First-principles data

| formula | space group | system | observed | theory | remark | result |
|---|---|---|---|---|---|---|
| CdZnS$_{2}$ | P$\bar{4}$m2, No. 115 | - | - | DFT-PBEsol | - | theoretical density 4.592 g/cm3; mean distance to the closest neighbouring atom 2.382 angstrom; unit cell dimension a 3.933 angstrom; lattice parameter c 5.656 angstrom; ⟨d⟩ from the Zn site to its 4 NNs 2.340 angstrom |
| TaVN$_{2}$ | P$\bar{6}$m2, No. 187 | - | - | DFT-PBEsol | - | elastic tensor component C$_{33}$ 888.9 GPa; elastic tensor component C$_{44}$ 253.1 GPa; polycrystalline Poisson's ratio ν (Hill average) 0.207; longitudinal acoustic velocity (polycrystalline average) 7.834 km s⁻¹; transverse elastic wave velocity in the polycrystal 4.762 km s⁻¹; θ$_{D}$ from the mean sound velocity 737.7 K |
| W$_{2}$RuAl$_{5}$ | P4/mmm, No. 123 | - | - | MACE-MPA-0 (machine-learned potential) | - | min. optical phonon freq. at Γ (imag. as negative) -83.31 1/cm |
| TiRhAl$_{2}$ | P3m1, No. 156 | - | - | DFT-PBEsol | - | bulk modulus K 125 GPa |
| KMgH3 | Pm-3m | -1.5% uniaxial strain along [111] | unstrained KMgH3 (Pm-3m): volume 13.04 Å³/atom (diffraction) | DFT-PBEsol | - | volume per atom 12.4 Å3/atom |
| Sr2TeS | P4/mmm | - | - | PET-OMAD-S (machine-learned potential) | - | bulk modulus K 45 GPa |
| hcp silver | - | at a pressure of 1.5 GPa | - | DFT (LDA) | without LO-TO splitting | maximum zone-center phonon frequency (no LO-TO splitting) 211 1/cm |
| B1 strontium sulfide | - | uniaxial strain ∥ [001]: -1% | unstrained SrS (Fm-3m): volume 27.14 Å³/atom (diffraction) | DFT-PBE | - | volume per atom 27.9 Å3/atom |
| omega-phase titanium | - | uniaxial strain ∥ [1$\bar{1}$00]: +1% | unstrained Ti (P63/mmc): band gap 0 eV (a metal, no gap) | DFT (LDA) | - | theoretical bandgap 0.00 eV |
| CaCS$_{3}$ | R$\bar{3}$c, No. 167 | - | - | DFT-PBE | - | electron effective mass m* 0.88 mₑ |
| PtRhCu2 | I-4m2 | - | - | DFT (LDA) | - | total magnetic moment per atom 0.00 μB per atom |
| cubic mercuric fluoride | - | uniaxial strain ∥ [111]: -2.4% | - | DFT (LDA) | - | theoretical bandgap 0.66 eV |